Simulation summary

Au4Pb2As3Sb in Cm | DFT-PBE | atomic volume 27.5 Å^3/atom
CoCu in P-6m2 | PET-OMat-S (machine-learned potential) | atomic volume 11.3 Å^3/atom
GeBi2Se2Te2 in R-3m | DFT-PBEsol | atomic volume 27.6 Å^3/atom
anatase (titania) | MACE-MPA-0 (machine-learned potential) | atomic volume 11.8 Å^3/atom; vs experiment: volume 11.35 Å³/atom (298 K, diffraction)
orthorhombic cesium lead tribromide in Pnma | PET-OMat-S (machine-learned potential) | atomic volume 40.5 Å^3/atom; vs experiment: volume 39.66 Å³/atom (293 K, diffraction)
Al2GeSiO7 in Cm | SevenNet-0+D3(BJ) (machine-learned potential) | atomic volume 10.6 Å^3/atom
Ga3Al2InN6 in P31m | RPBE | atomic volume 12.2 Å^3/atom
FeCo2Pd3 in Cm | DFT-PBEsol | atomic volume 12.8 Å^3/atom
TiS in P-6m2 | DFT-PBEsol | atomic volume 14.3 Å^3/atom; vs experiment: TiS (R-3m): volume 14.86 Å³/atom (diffraction)
KNaAlGaTe4 in I222 | rev-vdW-DF2 | atomic volume 30.2 Å^3/atom
khatyrkite (Al2Cu) | PET-OMAD-S (machine-learned potential) | atomic volume 14.5 Å^3/atom; vs experiment: volume 14.96 Å³/atom (diffraction)
magnesium orthosilicate (Mg2SiO4) in Pbam | DFT-PBEsol | atomic volume 8.8 Å^3/atom; vs experiment: Mg2SiO4 (Pnma): volume 10.37 Å³/atom (diffraction)